When PtNi5 in P-6m2, #187 (+1.5% biaxial strain in the (0001) plane) is calculated with hybrid DFT (HSE06), the net magnetization is 0.98 μB per atom. When ZrTiFeAl3 in R3m, #160 is calculated with DFT (LDA), the net magnetization is 0.18 μB per atom. When Ca4MnFeN4 in Cm, #8 is calculated with DFT (r2SCAN) (remark: not the ground state), the net magnetization is 0.50 μB per atom. We ran DFT (LDA) on Ca2FeO3 in P-3m1, #164 and found that its net magnetization is 0.67 μB per atom. When HfZrMoCo in P4mm, #99 (on the lattice of HfZrMoRh) is calculated with SCAN, the net magnetization is 0.10 μB per atom. When delafossite cuprous ferrite in R-3m, #166 is calculated with AM05 (remark: doubtful: it relaxed to a cell whose proportions differ from the given one's by over 8%), the net magnetization is 0.25 μB per atom. When CuFeO2 (R-3m) is measured, the saturation moment per atom is 1.25 μB (delafossite, rhombohedral, powder, in a saturating field, 8 K, pulsed-field magnetization). When FeN4 in P-1 (-2% biaxial strain in the (001) plane) is calculated with DFT (PBEsol), the net magnetization is 0.03 μB per atom. When SrCu3O4 in Cmmm, #65 (-0.5% uniaxial strain along [010]) is calculated with DFT (PBEsol), the net magnetization is 0.04 μB per atom. When cubic BaFeO3 in Pm-3m is calculated with DFT (r2SCAN), the net magnetization is 0.80 μB per atom. When BaFeO3 (Pm-3m) is measured, the saturation moment per atom is 0.7 μB (cubic perovskite, powder, in a saturating field, magnetisation). When Ni5Ag in P4/mmm, #123 (on the lattice of Ni5Cu) is calculated with PBEsol+SOC, the net magnetization is 0.44 μB per atom. We ran WC on L12 FePd3 and found that its net magnetization is 1.07 μB per atom. Measurements on it find a saturation moment per atom of 1 μB (Cu3Au type, approximate value). We ran hybrid DFT (HSE06) on La2CoNiO6 in R-3, #148 (+2.4% shear strain between [11-20] and [1-100]) and found that its net magnetization is 0.30 μB per atom. We ran AM05 on Mn3Pt in Pm-3m, #221 (+3% biaxial strain in the (110) plane) and found that its net magnetization is 0.46 μB per atom. When B-type gadolinium oxide is calculated with hybrid DFT (HSE06), the net magnetization is 2.80 μB per atom. We ran DFT (PBEsol) on ZrNi3Si2 in P6/mmm, #191 and found that its net magnetization is 0.12 μB per atom. When BaMoPO6 in P312, #149 is calculated with DFT (PBEsol) (remark: not the ground state), the net magnetization is 0.11 μB per atom. We ran r2SCAN+SOC on 2H-vanadium diselenide and found that its net magnetization is 0.33 μB per atom. We ran r2SCAN+rVV10 on Rh2Ni3 in Immm (-1% biaxial strain in the (100) plane) and found that its net magnetization is 0.90 μB per atom. When Fe3NiCo2 in Cmmm, #65 is calculated with DFT (PBEsol), the net magnetization is 2.02 μB per atom. When CaCo2O6 in P-31m (+0.75% uniaxial strain along [11-20]) is calculated with r2SCAN+rVV10, the net magnetization is 0.44 μB per atom. When L12 Ni3Co in Pm-3m is calculated with OFR2, the net magnetization is 0.92 μB per atom. In the lab, Ni3Co (alloy, Fm-3m) shows a saturation moment per atom of 0.9625 μB (magnetic induction). When inverse Heusler Mn2FeAl in F-43m, #216 is calculated with HSE12, the net magnetization is 2.87 μB per atom. When quaternary Heusler MnCoNiSn (-1% biaxial strain in the (001) plane) is calculated with HISS, the net magnetization is 1.53 μB per atom. Experiment gives unstrained MnCoNiSn (F-43m) a saturation moment per atom of 1.2 μB (5 K, magnetisation isotherm to 50 kOe). We ran HSEsol on Ag2FeSnS4 in Fmm2, #42 and found that its net magnetization is 0.00 μB per atom. When Ti3Cu4 in I4/mmm, #139 (+2% biaxial strain in the (001) plane) is calculated with hybrid DFT (HSE06), the net magnetization is 0.07 μB per atom. When VSnS2Se2 in P-3m1 is calculated with rVV10+SOC, the net magnetization is 0.17 μB per atom. When MoInO4 in I41md, #109 is calculated with HSE12, the net magnetization is 0.17 μB per atom. When Ag3PdNi in P2/m, #10 is calculated with DFT (LDA) (remark: doubtful), the net magnetization is 0.00 μB per atom. When MgMn5SSe5 in Cm, #8 (on the lattice of Ca5MgSSe5) is calculated with DFT (LDA), the net magnetization is 2.08 μB per atom. We ran AM05 on Fe6ZnGe in P4/mmm, #123 (+1.6% biaxial strain in the (001) plane, other dimensions held) and found that its net magnetization is 1.77 μB per atom. When ErFe2Si2 in I4/mmm is calculated with hybrid DFT (HSE06), the net magnetization is 1.00 μB per atom. We ran PBEsol+SOC on MnCo2FeN in P4/mmm, #123 and found that its net magnetization is 1.58 μB per atom.